First-principles data

r²SCAN+rVV10 run on monoclinic C6H10F6N2Si (P2/c), at 8 gigapascals finished: effective mass of electrons = 1.48 m_e
HSE06 run on VCrIr6 (P4/mmm) finished: electronic DOS in a window of about ±0.2 eV centered on the Fermi energy = 0.483 states/eV per atom, spin polarization P close to the Fermi level = 39.78 %, maximum local spin moment = 2.874 μ_B
PBEsol+DMFT run on tetragonal Ba2RuPbS6 (P4/mmm), at 1 gigapascals finished: maximum dynamically screened moment of a d shell in the paramagnetic state = 1.790 μ_B, largest equal-time local magnetic moment of any d shell = 2.222 μ_B
r²SCAN-L run on V2MoWS8 (Pmm2) finished: electronic DOS in a window of about ±0.4 eV centered on the Fermi energy = 0.500 states/eV per atom
r²SCAN run on orthorhombic Fe5SbAs3 (Imm2), [001], [100] shear strain component = +6.75% finished: electronic DOS in a window of about ±0.2 eV centered on the Fermi energy = 0.623 states/eV per atom, spin polarization P close to the Fermi level = -40.77 %, maximum local spin moment = 2.880 μ_B, E_strained − E_unstrained = 8.796 meV atom⁻¹, shear stress σs = 2.703 GPa
PBEsol run on hexagonal Y6PdIn2 (P-62m) finished: electronic DOS in a window of about ±0.2 eV centered on the Fermi energy = 1.480 states/eV per atom
r²SCAN run on orthorhombic La3Li2Sn2 (Immm), -2.4% equibiaxial strain in (001) finished: maximum first-shell bond length around tin = 2.701 Å, lattice strain Δd/d0 of the (001) planes = 2.387 %
r²SCAN+D3(BJ) run on trigonal InGa7Se5S3 (P3m1), under biaxial strain of -4.5% in the (0001) plane, other dimensions fixed (remark: doubtful) finished: effective mass of electrons = 0.67 m_e
HSE06 run on Rh4Sb4SeS3 (R3) finished: calculated lowest direct bandgap = 1.766 eV, directionally averaged hole effective mass (harmonic mean) = 0.341 m_e
PBEsol run on SrNb2O6 (P-31m) finished: C33 = 96.77 GPa, C44 = 37.63 GPa, Poisson's ratio (Voigt–Reuss–Hill average) = 0.316, longitudinal acoustic velocity (polycrystalline average) = 5.729 km s⁻¹, transverse elastic wave velocity in the polycrystal = 2.974 km s⁻¹, Debye temperature derived from elastic moduli = 409.0 K
PBEsol+SOC run on HgMnTe2 (P3m1) (remark: not the ground state) finished: net spin moment = 1.23 μ_B/atom
r²SCAN run on hexagonal Mn5Si3 (P6_3/mcm), +0.5% equibiaxial strain in (0001) finished: atomic volume = 11.0 Å^3/atom; vs experiment: unstrained Mn5Si3 (P63/mcm): volume = 12.38 Å³/atom (diffraction)